Calculated properties

Q: What does r2SCAN give for Ca5Au2O8 (I4/mmm) (remark: without LO-TO splitting)?
A: The ω<sub>max</sub>(Γ) is 632 cm^-1.

Q: What does r2SCAN give for scheelite-type PbWO<sub>4</sub> (initial space group I41/a) (remark: without LO-TO splitting)?
A: The ω<sub>max</sub>(Γ) is 918 cm^-1.
In the lab, PbWO4 (I41/a) shows a highest zone-centre phonon of 906 cm⁻¹ (scheelite, 300 K, Raman scattering).

Q: What does r2SCAN give for Li<sub>4</sub>AgCl<sub>5</sub> (#160) (uniaxially strained by -1% along [1-100]) (remark: without LO-TO splitting)?
A: The ω<sub>max</sub>(Γ) is 429 cm^-1.

Task: estimate the r2SCAN result for Cd<sub>2</sub>Al (#65) (same cell size and shape as Zn<sub>2</sub>Al) (remark: without LO-TO splitting).
Answer: ω<sub>max</sub>(Γ) 334 cm^-1

Q: What does PBEsol give for In<sub>6</sub>BP<sub>4</sub>As<sub>3</sub> (#160) (remark: without LO-TO splitting)?
A: The ω<sub>max</sub>(Γ) is 616 cm^-1.

Task: estimate the PET-OMAD-S (machine-learned potential) result for BaAgI<sub>5</sub>Br (#1) (remark: without LO-TO splitting).
Answer: ω<sub>max</sub>(Γ) 167 cm^-1

Task: estimate the PBEsol result for SrNiSi<sub>2</sub> (#166) (remark: without LO-TO splitting).
Answer: ω<sub>max</sub>(Γ) 327 cm^-1

Task: estimate the PET-MAD-S 1.6 (machine-learned potential) result for FeSi-type RuSi ((111) biaxial strain, ε<sub>∥</sub> = -3%, ε<sub>⊥</sub> = 0) (remark: without LO-TO splitting).
Answer: ω<sub>max</sub>(Γ) 440 cm^-1